Simulation summary

GW (G0W0 from LDA) gives cubic KTaO3 ((001)-plane biaxial strain: -1.2%) a computed bandgap energy of 3.64 eV. Measurements on unstrained KTaO3 (Pm-3m) find a band gap of 3.6 eV (powder, diffuse reflectance absorption spectroscopy).

r2SCAN meta-GGA gives TiSiN2O (space group Cc) a cell parameter a of 9.545 Å, a b of 5.802 Å, a c of 5.085 Å, a mass density of 2.829 g/cm³, a mean NN distance of 1.706 Å and a ∠(a, c) of the conventional cell of 90.25 °.

Stillinger-Weber (force field) predicts that wurtzite CdS (space group P63mc) has a G_VRH of 41.72 GPa, a Young's modulus E in the Hill approximation of 101.9 GPa, a stiffness matrix element C11 of 118.8 GPa, a stiffness matrix element C12 of 34.37 GPa, a stiffness matrix element C13 of 30.01 GPa and a stiffness matrix element C33 of 123.2 GPa. When CdS (P63mc) is measured, the shear modulus is 15 GPa, the Young's modulus is 45 GPa, the C11 is 90.7 GPa, the C12 is 53.21 GPa (hexagonal, single crystal, 298 K), the C13 is 51 GPa and the C33 is 94.8 GPa (wurtzite).

DFT (PBE) predicts that FeNiB2 (space group Pmn21) (uniaxial [100] strain of +0.75%) (remark: doubtful) has an electronic DOS in a window of about ±0.2 eV centered on the Fermi energy of 0.331 states/eV per atom.

SevenNet-0 (machine-learned potential) predicts that NaSc2CuO4 (space group C2/m) (remark: without LO-TO splitting) has a maximum zone-center phonon frequency (no LO-TO splitting) of 586 cm⁻¹.

PET-OMAD-S+D3(BJ) (machine-learned potential) gives ordered In0.5Ga0.5Se (space group P-6m2) a G_VRH of 17.92 GPa, a Young's modulus E in the Hill approximation of 46.11 GPa, a stiffness matrix element C11 of 79.90 GPa, a stiffness matrix element C12 of 26.92 GPa, a stiffness matrix element C13 of 16.10 GPa and a stiffness matrix element C33 of 54.79 GPa.

GW (G0W0 from LDA) gives tetragonal HfO2 ((001)-plane biaxial strain: +3%) a computed bandgap energy of 5.99 eV. In experiments on unstrained HfO2 (phase not stated), the band gap is 5.9 eV.

DFT-LDA gives zinc-blende Si0.5Ge0.5 a G_VRH of 62.49 GPa, a Young's modulus E in the Hill approximation of 150.9 GPa, a total energy with respect to the P-6m2 structure of -7.92 meV atom⁻¹, a ν_VRH of 0.207 and an empirical Vickers hardness estimate of 9.435 GPa.

PET-MAD-S 1.6 (machine-learned potential) predicts that Sc4Te2Se (space group R-3m) has a bulk modulus K of 69 GPa.

MACE-MPA-0 (machine-learned potential) gives BaTaO3 (space group Pm-3m) (+2% biaxial (111) strain at constant perpendicular cell length) a strain-induced change in total energy of 12.20 meV atom⁻¹ and an average in-plane stress (σ_xx + σ_yy)/2 (tensile > 0) of 6.682 GPa.

MACE-MPA-0 (machine-learned potential) predicts that Cd6Se5Te (space group R3) has a bulk modulus K of 38 GPa.

CHGNet 0.3.0 (machine-learned potential) gives BAl3Sb4 (space group Pmm2) (under 3 GPa) a volume of 23.8 Å3/atom.